First-principles data

With BLYP, we obtain for K2EuSiSe5 (P21/c, monoclinic) a theoretical band gap E_g of 0.1 eV. Experimentally, it has a band gap of 2.0 eV (monoclinic).
With r²SCANh, we obtain for ferrosilite (ferrous metasilicate) (Pbca, orthorhombic) a theoretical band gap E_g of 2.5 eV.
With B3LYP, we obtain for La4InSbS9 (P41212, tetragonal) (remark: it relaxed far from the starting structure) a theoretical band gap E_g of 3.6 eV. Measurements on La4InSbS9 (P41212) find an optical gap of 2.07 eV.
With vdW-DF2, we obtain for La3Ni (Pnma) a net magnetic moment μ of 0.0 Bohr magnetons per atom.
Calculations on calcium tungsten oxide (I41/a, tetragonal) (based on the r2SCAN crystal structure) with HSE06, changed by as much as spin-orbit coupling changes the semilocal one yield a theoretical band gap E_g of 5.7 eV.
Calculations on perovskite NaOsO3 with HSEsol yield a spin magnetic moment of Os of 1.18 μB. Experimentally, it has an ordered moment of 1 μB (for Os, by neutrons and x-rays).
With optB86b-vdW, we obtain for LiAlSi2O6 (C2/c, monoclinic) a C33 of 267 GPa, a C44 of 95.9 GPa and a C66 of 79.2 GPa.
With r²SCAN with spin-orbit coupling, we obtain for chalcopyrite zinc tin arsenide (I-42d, tetragonal) (cell and ions relaxed in r2SCAN+rVV10) a theoretical smallest direct gap of 0.29 eV. As measured, ZnSnAs2 (I-42d) has a band gap of 0.65 eV.